Task: estimate the MACE-MPA-0 (machine-learned potential) result for In2AlGaO6 (No. 146) (at a pressure of 9 GPa).
Answer: volume 10.5 Å³ per atom

Q: What does GGA-PBE give for Na6GeS (No. 187) (remark: doubtful: it includes the strain energy of another functional's geometry)?
A: The energy of formation is -0.34 eV per atom.

Q: What does GGA-PBEsol give for calcite-type strontium carbonate (No. 167) (+3% strain along the [1-100] axis, no transverse cell relaxation)?
A: The calculated smallest direct gap is 4.691 eV.

Task: estimate the GGA-PBEsol result for Ti2Ta2Si3Ge (Pmm2) (+2.4% biaxial strain in the (001) plane).
Answer: lattice constant a 3.551 Å, lattice constant b 7.825 Å, lattice constant c 4.484 Å, density 8.191 g/cm³, mean distance to the nearest neighbour 2.620 Å and shortest distance from Si to its first shell of neighbours 2.594 Å

Q: What does GGA-PBE give for SnGe7 (P3m1)?
A: The volume is 25.4 Å³ per atom.

Task: estimate the PBE+D3(BJ) result for SrHCl (strontium hydride chloride) (No. 129).
Answer: calculated smallest direct gap 4.027 eV

Q: What does GGA-PBE give for CdZnTe2 (P3m1)?
A: The hole mass (harmonic mean over directions) is 0.173 m_e.

Task: estimate the PET-OMat-S (machine-learned potential) result for rock-salt ZrN (Fm-3m).
Answer: shear modulus (Hill average) 128.3 GPa, Young's modulus (Hill average) 326.4 GPa, Poisson's ratio (Hill average) 0.271, longitudinal speed of sound in a polycrystal 7.538 km/s, transverse speed of sound in a polycrystal 4.222 km/s and elastic Debye temperature 608.8 K
Experimentally, ZrN (Fm-3m) has a shear modulus of 160 GPa, a Young's modulus of 510 GPa (fcc), a Poisson's ratio of 0.25 and a Debye temperature of 515 K (calorimetric, heat capacity).

Task: estimate the GGA-PBEsol result for CoVSi2 (Pmmm).
Answer: volume 11.5 Å³ per atom

Q: What does GGA-PBEsol give for MgPbBi2 (No. 123) ((001) in-plane biaxial strain of +1.2%) (remark: doubtful)?
A: The energy relative to the unstrained cell is 1.501 meV/atom.

Q: What does GGA-PBE give for FeBiCl (No. 31) (remark: doubtful: it includes the strain energy of another functional's geometry)?
A: The energy of formation is -0.05 eV per atom.

Q: What does PET-OMat-S (machine-learned potential) give for Ga2AlP2As (No. 44)?
A: The lowest optical phonon at the zone centre (negative if imaginary) is 95.94 cm⁻¹.

Q: What does LDA give for cubic germanium(II) telluride (No. 225)?
A: The volume is 26.0 Å³ per atom.
Measurements on GeTe (Fm-3m) find a volume of 26.81 Å³/atom (diffraction).

Q: What does rSCAN give for RuMo2Si6 (P-3m1)?
A: The density of states within about 0.2 eV of the Fermi level is 0.511 states/eV per atom.

Task: estimate the MACE-MPA-0 (machine-learned potential) result for Y6GaAlN8 (P3m1) (remark: without LO-TO splitting).
Answer: top optical phonon 570 cm⁻¹

Task: estimate the PET-OMat-S (machine-learned potential) result for Mo2Ga3 (No. 83).
Answer: shear modulus (Hill average) 49.49 GPa, Young's modulus (Hill average) 133.7 GPa, elastic constant C11 188.6 GPa, elastic constant C12 136.4 GPa, elastic constant C13 122.0 GPa and elastic constant C33 210.3 GPa